Formula & Symmetry & System & Theory & Remark & Result & experiment \\
\hline
PbBi3O7 & C2221 & - & r2SCAN & - & mean atomic volume 15 Å³/atom & - \\
ZrGe2O6 & P-31m & - & r2SCAN & - & elongation of the equilibrium morphology 1; flatness of the Wulff construction 1.09; largest {hkl} Wulff area fraction 69 %; average surface energy γ_avg of the Wulff particle 1.30 J m-2; formation energy of a 5 nm nanoparticle -2.326 eV/atom; Wulff shape sphericity Ψ 0.94 & - \\
SnNb2O6 & Pnma & - & r2SCAN & - & mean atomic volume 14 Å³/atom & SnNb2O6 (C2/c): volume = 12.87 Å³/atom (diffraction) \\
MgAl10O16 & Cm & - & NEVPT2 & - & d–d excitation energy to the ³T_2(F) state of nickel(II) 1.314 eV; ³T1(F) crystal-field transition energy of divalent nickel 2.19 eV; Ni(II) ³T1(P) d–d band energy 3.73 eV & - \\
ScVO3 & Ibca & - & r²SCAN+U & - & oxygen evolution overpotential η 1.40 V; reaction Gibbs energy ΔG of the OH-to-O step 0.29 eV; OH adsorption free energy 0.50 eV & - \\
Y2Co2NiB6 & Cmmm & - & r2SCAN & - & magnetic moment per atom 0.0 μB per atom & - \\
PdZnIn & Cmcm & (010) surface & r2SCAN & - & γ_surf 1.1 J m-2 & - \\
Ti4CoN2 & Cmcm & - & r²SCAN+rVV10 & - & mass density 5.69 g/cm3; E_hull (compound itself excluded from the hull) 21 meV atom⁻¹; crystal binding energy relative to isolated atoms 6.22 eV/atom; N(E_F) 0.41 per eV per atom & - \\
NaFeTi3O8 & Cm & - & r²SCAN+U & - & elastic shear modulus 77 GPa; Young's modulus of elasticity 204 GPa & - \\
Ti4Mo2Si5 & Ibam & (001) surface & r2SCAN & - & vacuum work function 3.6 eV & - \\
Cu4Mo5O17 & P-1 & - & r2SCAN & - & electron DOS mass 5.57 mₑ; DOS effective mass m_d* for holes 5.29 mₑ; smallest splitting between the lowest and next conduction bands near the conduction band minimum 0.01 eV; electron effective mass in the lightest direction 2.84 mₑ; electron effective mass in the heaviest direction 17.86 mₑ; abs(E_c↑ − E_c↓) 0.00 eV & - \\
Cu2GaBS4 & I-4 & - & r2SCAN & no self-trapped carrier was found & STH binding energy 0.00 eV & - \\
Cu20GeO12(AsO4)7 & P1 & - & r²SCAN+U & - & mean atomic volume 11 Å³/atom & - \\
(001)-oriented Ag4Zn3Al2 surface & P-1 & - & r2SCAN & - & ΔE_ads(H2O) at the r²SCAN level -0.37 eV; ΔE_ads(NH3) at the r²SCAN level -0.67 eV; H2O adsorption energy minus NH3 adsorption energy with the r2SCAN meta-GGA functional 0.307 eV & - \\
C2N2 & Pbca & - & HSE06 & - & calculated minimum direct band gap 5.91 eV & - \\
Ti2MoGe2 & P4/mbm & - & r2SCAN & - & magnetic moment per atom 0.0 μB per atom & - \\